r2SCAN run on VMnB3 (Cmcm) finished: highest magnetic moment on any atom = 2.21 Bohr magnetons, μ_0M_s = 0.00 T, abs(P(EF)) = 0.00 %, E(lowest non-FM order) − E(FM) = -23 meV per magnetic atom
r2SCAN run on YSc2Te (Cmcm) finished: highest magnetic moment on any atom = 0.20 Bohr magnetons, μ_0M_s = 0.11 T, abs(P(EF)) = 7 %, E(lowest non-FM order) − E(FM) = 4 meV per magnetic atom
r2SCAN run on dicobalt boride (I4/mcm) finished: highest magnetic moment on any atom = 1.43 Bohr magnetons, abs(P(EF)) = 45 %, E(lowest non-FM order) − E(FM) = 46 meV per magnetic atom; vs expt.: ordered moment = 0.8 μB (tetragonal CuAl2-type, for Co)
r2SCAN+U run on PbFe2(AsO4)2(OH)2 (Cc) finished: highest magnetic moment on any atom = 4.00 Bohr magnetons, μ_0M_s = 0.00 T, E(lowest non-FM order) − E(FM) = -56 meV per magnetic atom
r2SCAN run on CeCo9Si4 (I4/mcm) (remark: the magnetic order is undecided) finished: highest magnetic moment on any atom = 1.71 Bohr magnetons, μ_0M_s = 0.75 T, abs(P(EF)) = 52 %, E(lowest non-FM order) − E(FM) = 2 meV per magnetic atom
r2SCAN+U run on Ba2Mn(AsO4)2 (P2_1/c) finished: highest magnetic moment on any atom = 4.21 Bohr magnetons, μ_0M_s = 0.00 T, E(lowest non-FM order) − E(FM) = -2 meV per magnetic atom
r2SCAN run on Fe7Ga (I4/mmm) finished: highest magnetic moment on any atom = 2.71 Bohr magnetons, μ_0M_s = 2.19 T, abs(P(EF)) = 35 %, E(lowest non-FM order) − E(FM) = 81 meV per magnetic atom
HSE06 run on Sr16Cu7FeO28 (P1) (remark: the magnetic order is undecided) finished: highest magnetic moment on any atom = 3.02 Bohr magnetons, μ_0M_s = 0.05 T
r2SCAN+rVV10 run on Hg3Cd8MnTe12 (P1) finished: highest magnetic moment on any atom = 4.38 Bohr magnetons, μ_0M_s = 0.00 T, E(lowest non-FM order) − E(FM) = -2 meV per magnetic atom
r2SCAN run on Na2TlGdCl6 (P2_1) (remark: the magnetic order is undecided) finished: highest magnetic moment on any atom = 6.95 Bohr magnetons, μ_0M_s = 0.30 T, E(lowest non-FM order) − E(FM) = 0.0 meV per magnetic atom
r2SCAN run on NaBaMn4As4 (P4/mmm) finished: highest magnetic moment on any atom = 3.83 Bohr magnetons, μ_0M_s = 0.00 T, abs(P(EF)) = 0.00 %, E(lowest non-FM order) − E(FM) = -372 meV per magnetic atom
r2SCAN run on Co5Ir2 (C2/m) finished: highest magnetic moment on any atom = 2.09 Bohr magnetons, μ_0M_s = 1.59 T, abs(P(EF)) = 65 %, E(lowest non-FM order) − E(FM) = 102 meV per magnetic atom
r2SCAN+U+rVV10 run on NiGe(BO3)2 (R-3) (remark: the magnetic order is undecided) finished: highest magnetic moment on any atom = 1.74 Bohr magnetons, μ_0M_s = 0.27 T, E(lowest non-FM order) − E(FM) = 0.0 meV per magnetic atom
r2SCAN run on MnAs4 (C2/m) finished: highest magnetic moment on any atom = 3.71 Bohr magnetons, μ_0M_s = 0.00 T, abs(P(EF)) = 0.00 %, E(lowest non-FM order) − E(FM) = -8 meV per magnetic atom
r2SCAN run on Ni2CrS4 (Imma) finished: highest magnetic moment on any atom = 2.56 Bohr magnetons, μ_0M_s = 0.22 T, abs(P(EF)) = 69 %
r2SCAN run on low-temperature orthorhombic lanthanum copper oxide finished: highest magnetic moment on any atom = 0.50 Bohr magnetons, μ_0M_s = 0.00 T, E(lowest non-FM order) − E(FM) = -96 meV per magnetic atom; vs expt.: ordered moment = 0.5 μB (for Cu, neutron diffraction)